NaSnFBr2 [#123] by PBEsol -> computed energy band gap 0.21 eV
6H-SiC, input structure: variant 2 in space group P63mc by HSE06@PBE -> computed energy band gap 2.93 eV; vs observed: band gap 2.86 eV (6H, 300 K)
MgHgZnS3 [P3m1], on the lattice of CdHgZnS3 by PBE0@PBE -> computed energy band gap 2.53 eV
PdCuSnBi [#156], in the AuCuSnBi lattice by PBEsol -> computed energy band gap 0.00 eV
InGaAl2O6 [R3], -3.6% biaxial strain in the (0001) plane by HSE06@PBE -> computed energy band gap 5.10 eV
Rb3Na2Br5 [#139], ε_biax = +4.5% in the (001) plane by r²SCAN+D3(BJ) -> computed energy band gap 4.42 eV
cubic NaTaO3, +3% axial strain along [001] at fixed cross-section by GW (G₀W₀@PBE) -> computed energy band gap 3.27 eV; vs observed: unstrained NaTaO3 (perovskite): band gap 4.0 eV (approximate value)
Au2ZnHfS4 [I-42m] by PBEsol -> computed energy band gap 0.92 eV
h-BN [P63/mmc], +2.4% uniaxial strain along [1-100] by r²SCAN+rVV10 -> computed energy band gap 3.99 eV; vs observed: unstrained BN (h-BN, P63/mmc): band gap 5.9 eV (approximate)
MgZn4O5 [Imm2] by HSE06@PBE -> computed energy band gap 2.87 eV; vs observed: Zn0.8Mg0.2O (alloy, wurtzite, P63mc): optical gap 3.75 eV (film, 300 K, nominal composition, Mg fraction 0.1725 by EDX, Tauc plot of absorption)
W2Mo2Se7Te [#6] by LDA -> computed energy band gap 0.71 eV
SnSi2O6 [#15], ε_biax = +1% in the (100) plane by HSE06@PBE -> computed energy band gap 5.10 eV
Ag3PO3 [#161] by mBJ -> computed energy band gap 2.51 eV
K2TaNbO6 [#99], (001)-plane biaxial strain: +2%, cell clamped out of plane by GW (G₀W₀@PBE) -> computed energy band gap 2.51 eV; vs observed: unstrained KTa0.5Nb0.5O3 (alloy): band gap 3.6 eV
Fe2Co3Ga [P4/mmm], +1.5% biaxial strain in the (100) plane by PBE -> computed energy band gap 0.00 eV
ZrO2 [#29], [100] axis strained uniaxially by +2.4% by HSE06@PBE -> computed energy band gap 5.88 eV; vs observed: unstrained ZrO2 (phase not stated): band gap 5.8 eV (indirect)
Hf3SnO8 [P-4m2] by HSE06@PBE -> computed energy band gap 4.16 eV
GeSi2N4 [#6], ε_biax = -2% in the (100) plane by HSE06@PBE -> computed energy band gap 5.44 eV
ZrOS [#216] by SCAN -> computed energy band gap 1.55 eV
cubic perovskite CsCdCl3, (001)-plane biaxial strain: +3%, cell clamped out of plane by LDA -> computed energy band gap 1.43 eV; vs observed: unstrained CsCdCl3 (P63/mmc): optical gap 4.75 eV (optical absorption)
GaB3N3P [#187] by PBE -> computed energy band gap 0.00 eV
ReO3-type WO3 by HSEsol -> computed energy band gap 1.64 eV; vs observed: WO3 (phase not stated): band gap 2.8 eV (orthorhombic)
Li2BiNbO6 [#148], (0001)-plane biaxial strain: +1%, cell clamped out of plane by HSE06@PBE -> computed energy band gap 2.57 eV
KTaO3 [#221] by PBE -> computed energy band gap 2.14 eV; vs observed: band gap 3.5 eV (powder, diffuse reflectance)